DFT results

We ran r2SCAN meta-GGA on ErBi$_{2}$O$_{4}$Br (P4/mmm) and found that its strongest Raman line is 59 cm-1, its strongest Raman line percent of area is 34, its strongest Raman line efficiency is 310 ×10⁻⁹ per cm per sr, its total Raman efficiency is 920 ×10⁻⁹ per cm per sr and its mean electronic permittivity is 5.34.
When MgHfIrAl (F$\bar{4}$3m) is calculated with r2SCAN meta-GGA, the strongest Raman line is 232 cm-1, the strongest Raman line percent of area is 48, the strongest Raman line efficiency is 3300 ×10⁻⁹ per cm per sr, the total Raman efficiency is 6900 ×10⁻⁹ per cm per sr and the mean electronic permittivity is 16.41.
We ran r2SCAN meta-GGA on Ba$_{2}$Ti$_{6}$O$_{11}$N$_{2}$ (Cm) and found that its strongest Raman line is 861 cm-1, its strongest Raman line percent of area is 8, its strongest Raman line efficiency is 470 ×10⁻⁹ per cm per sr, its total Raman efficiency is 5900 ×10⁻⁹ per cm per sr and its mean electronic permittivity is 5.78.
When MgAl6O10 (Cm) is calculated with r2SCAN meta-GGA, the strongest Raman line is 363 cm-1, the strongest Raman line percent of area is 5, the strongest Raman line efficiency is 1.5 ×10⁻⁹ per cm per sr, the total Raman efficiency is 29 ×10⁻⁹ per cm per sr and the mean electronic permittivity is 2.95.
We ran r2SCAN meta-GGA on Ga$_{3}$VO$_{7}$ (R3m) and found that its strongest Raman line is 1014 cm-1, its strongest Raman line percent of area is 26, its strongest Raman line efficiency is 140 ×10⁻⁹ per cm per sr, its total Raman efficiency is 540 ×10⁻⁹ per cm per sr and its mean electronic permittivity is 3.88.
We ran r2SCAN meta-GGA on Ca$_{2}$MgTeO$_{6}$ (P2$_{1}$/c) and found that its strongest Raman line is 741 cm-1, its strongest Raman line percent of area is 66, its strongest Raman line efficiency is 250 ×10⁻⁹ per cm per sr, its total Raman efficiency is 370 ×10⁻⁹ per cm per sr and its mean electronic permittivity is 3.45.
We ran r2SCAN meta-GGA on Ag$_{2}$ZnSiO$_{4}$ (Pc) and found that its strongest Raman line is 856 cm-1, its strongest Raman line percent of area is 52, its strongest Raman line efficiency is 130 ×10⁻⁹ per cm per sr, its total Raman efficiency is 250 ×10⁻⁹ per cm per sr and its mean electronic permittivity is 4.04.
When SrCaLaSbO$_{6}$ (Pc) is calculated with r2SCAN meta-GGA, the strongest Raman line is 684 cm-1, the strongest Raman line percent of area is 23, the strongest Raman line efficiency is 73 ×10⁻⁹ per cm per sr, the total Raman efficiency is 320 ×10⁻⁹ per cm per sr and the mean electronic permittivity is 3.81.
We ran r2SCAN meta-GGA on Mg$_{2}$C$_{3}$ (C2/m) and found that its strongest Raman line is 1218 cm-1, its strongest Raman line percent of area is 47, its strongest Raman line efficiency is 1300 ×10⁻⁹ per cm per sr, its total Raman efficiency is 2800 ×10⁻⁹ per cm per sr and its mean electronic permittivity is 6.48.
When MgHgSi2As4 (I-4) is calculated with r2SCAN meta-GGA, the strongest Raman line is 54 cm-1, the strongest Raman line percent of area is 42, the strongest Raman line efficiency is 3200 ×10⁻⁹ per cm per sr, the total Raman efficiency is 7600 ×10⁻⁹ per cm per sr and the mean electronic permittivity is 11.53.
When InSbSe (Cm) is calculated with r2SCAN+rVV10 and r2SCAN, the strongest Raman line is 111 cm-1, the strongest Raman line percent of area is 28, the strongest Raman line efficiency is 24000 ×10⁻⁹ per cm per sr, the total Raman efficiency is 87000 ×10⁻⁹ per cm per sr and the mean electronic permittivity is 12.03.
We ran r2SCAN meta-GGA on KCu2NbS4 (Ama2) and found that its strongest Raman line is 408 cm-1, its strongest Raman line percent of area is 20, its strongest Raman line efficiency is 740 ×10⁻⁹ per cm per sr, its total Raman efficiency is 3600 ×10⁻⁹ per cm per sr and its mean electronic permittivity is 5.01.
When InGaS$_{3}$ (P6$_{1}$) is calculated with r2SCAN meta-GGA, the strongest Raman line is 235 cm-1, the strongest Raman line percent of area is 51, the strongest Raman line efficiency is 1100 ×10⁻⁹ per cm per sr, the total Raman efficiency is 2200 ×10⁻⁹ per cm per sr and the mean electronic permittivity is 5.43.
When cubic Laves phase YCo2 (Fd-3m) is calculated with r2SCAN meta-GGA, the strongest Raman line is 177 cm-1.
When ordered Ga$_{0.25}$Al$_{0.75}$N (Cm) is calculated with r2SCAN meta-GGA, the strongest Raman line is 594 cm-1, the strongest Raman line percent of area is 14, the strongest Raman line efficiency is 19 ×10⁻⁹ per cm per sr, the total Raman efficiency is 130 ×10⁻⁹ per cm per sr and the mean electronic permittivity is 4.47.
When BaTi$_{6}$O$_{13}$ (P$\bar{1}$) is calculated with r2SCAN meta-GGA, the strongest Raman line is 140 cm-1, the strongest Raman line percent of area is 10, the strongest Raman line efficiency is 480 ×10⁻⁹ per cm per sr, the total Raman efficiency is 4900 ×10⁻⁹ per cm per sr and the mean electronic permittivity is 5.62.
We ran r2SCAN meta-GGA on Ba5Ga6O14 (Cmc21) and found that its strongest Raman line is 259 cm-1, its strongest Raman line percent of area is 5, its strongest Raman line efficiency is 15 ×10⁻⁹ per cm per sr, its total Raman efficiency is 270 ×10⁻⁹ per cm per sr and its mean electronic permittivity is 3.42.
We ran r2SCAN meta-GGA on SrSnF$_{6}$ (Fm$\bar{3}$m) and found that its strongest Raman line is 615 cm-1, its strongest Raman line percent of area is 65, its strongest Raman line efficiency is 30 ×10⁻⁹ per cm per sr, its total Raman efficiency is 46 ×10⁻⁹ per cm per sr and its mean electronic permittivity is 1.79.
We ran r2SCAN meta-GGA on Zn$_{4}$In$_{2}$O$_{7}$ (P6$_{3}$/mmc) and found that its strongest Raman line is 509 cm-1, its strongest Raman line percent of area is 62, its strongest Raman line efficiency is 910 ×10⁻⁹ per cm per sr, its total Raman efficiency is 1500 ×10⁻⁹ per cm per sr and its mean electronic permittivity is 4.46.
When AgHg$_{2}$AlS$_{4}$ (I$\bar{4}$2m) is calculated with r2SCAN meta-GGA, the strongest Raman line is 130 cm-1, the strongest Raman line percent of area is 34, the strongest Raman line efficiency is 3000 ×10⁻⁹ per cm per sr, the total Raman efficiency is 9100 ×10⁻⁹ per cm per sr and the mean electronic permittivity is 6.97.
We ran r2SCAN+rVV10 and r2SCAN on SnS (Cmc2$_{1}$) and found that its strongest Raman line is 186 cm-1, its strongest Raman line percent of area is 32, its strongest Raman line efficiency is 21000 ×10⁻⁹ per cm per sr, its total Raman efficiency is 67000 ×10⁻⁹ per cm per sr and its mean electronic permittivity is 11.98. In the lab, SnS (Pnma) shows an electronic permittivity of 19 (single crystal, along b, 300 K, oscillator fit to polarised far-infrared reflectivity).
We ran r2SCAN meta-GGA on TeSO4 (Cc) and found that its strongest Raman line is 78 cm-1, its strongest Raman line percent of area is 22, its strongest Raman line efficiency is 590 ×10⁻⁹ per cm per sr, its total Raman efficiency is 2700 ×10⁻⁹ per cm per sr and its mean electronic permittivity is 3.96.
When brannerite-type ZnV$_{2}$O$_{6}$ (C2/m) is calculated with r2SCAN meta-GGA, the strongest Raman line is 950 cm-1, the strongest Raman line percent of area is 31, the strongest Raman line efficiency is 1800 ×10⁻⁹ per cm per sr, the total Raman efficiency is 5700 ×10⁻⁹ per cm per sr and the mean electronic permittivity is 5.31.
When PdGe$_{2}$ (Fm$\bar{3}$m) is calculated with r2SCAN meta-GGA, the strongest Raman line is 155 cm-1.